Crystal, Symmetry, System, Method, Result, observed
Sr2AgSbO6, I4/m, -, LAK, formation enthalpy -2.02 eV per atom, -
SrO3, Aea2, -, r²SCAN, orientationally averaged effective hole mass (harmonic average) 2.106 m₀, -
Sb2Se3(010) slab, P21/m, 8.0 Å film, r²SCAN, IP 5.38 eV, "Sb2Se3 (orthorhombic, Pbnm setting, Pnma): ionisation energy 5.13 eV ((100) face, XPS valence band edge and secondary electron cut-off)"
La2Zn6Ge3, P-62m, "(10-10) surface, 6.6 Å film", HSE06, computed Eg 0.00 eV, -